Simulation summary

Task: estimate the r2SCAN result for Pd2Cu7Sn3 [Imm2] (on the lattice of Ni2Cu7Sn3).
Answer: electronic DOS in a window of about ±0.4 eV centered on the Fermi energy 0.289 states/eV per atom

Task: estimate the HSE06+D3 result for GeI3 [R-3].
Answer: lattice parameter along the a axis 7.421 Å, c 23.45 Å, crystallographic density D_x 4.039 g/cm3, average nearest-neighbour interatomic distance 2.500 Å, smallest first-neighbour distance of iodine 2.512 Å and maximum first-shell bond length around iodine 2.512 Å

Q: What does LDA give for C24Cl16N2 [P21/c] (remark: doubtful: it includes the strain energy of another functional's geometry)?
A: The E_form is -0.03 eV atom⁻¹.

Task: estimate the PBEsol result for Hf3Nb3Pt2 [Pmm2] (ε_[010] = -3%, uniaxial).
Answer: electronic DOS in a window of about ±0.2 eV centered on the Fermi energy 0.633 states/eV per atom, E(ε) − E(0) 16.49 meV per atom and applied uniaxial stress (σ > 0 for tension) -10.21 GPa

Task: estimate the r2SCAN+rVV10 result for CoNiMn2 [P-6m2] (remark: doubtful: the run may have ended in a false, metastable or unconverged electronic or spin state).
Answer: average volume per atom 10.1 Å3/atom

Q: What does MS-PBEl give for pyrite iridium(IV) oxide?
A: The average volume per atom is 9.8 Å3/atom.
In experiments on IrO2 (P42/mnm), the volume is 10.68 Å³/atom (diffraction).

Q: What does SevenNet-l3i5 (machine-learned potential) give for NbMo2C2 [R-3m]?
A: The C44 is 105.8 GPa, the ν_VRH is 0.343, the longitudinal wave speed c_L in a polycrystal is 6.925 km/s, the aggregate shear-wave velocity V_S is 3.386 km/s and the Debye temperature Θ_D from the average sound velocity is 491.3 K.

Q: What does PBEsol give for In3Au2P5 [P4/mmm] (remark: doubtful)?
A: The real part of the complex refractive index at 589 nm is 2.583 and the k (193 nm) is 2.237.

Q: What does optB88-vdW give for Mn6NiBi2 [P-62m] (-2% biaxial strain in the (10-10) plane)?
A: The computed bandgap is 0.00 eV.

Task: estimate the PET-OMat-S (machine-learned potential) result for Ni5RuAl6 [Cmmm].
Answer: Voigt–Reuss–Hill shear modulus 58.42 GPa, Young's modulus (Voigt–Reuss–Hill average) 156.7 GPa, ν_VRH 0.341, longitudinal wave speed c_L in a polycrystal 6.220 km/s, aggregate shear-wave velocity V_S 3.056 km/s and Debye temperature Θ_D from the average sound velocity 442.5 K

Task: estimate the r2SCAN+rVV10 result for NiTa2Br12 [P-1].
Answer: average volume per atom 27.8 Å3/atom

Task: estimate the rev-vdW-DF2 result for TaTiPtSe6 [Cm] (at p = 0.5 GPa) (remark: doubtful: this method may have relaxed the cell to another structure than the given one).
Answer: electronic DOS in a window of about ±0.2 eV centered on the Fermi energy 0.516 states/eV per atom